First-principles data

We ran GGA-PBE on copper indium telluride (space group #33) and found that its average volume per atom is 31.3 A^3/atom. Experimentally, CuInTe2 (I-42d) has a volume of 29.33 Å³/atom (diffraction).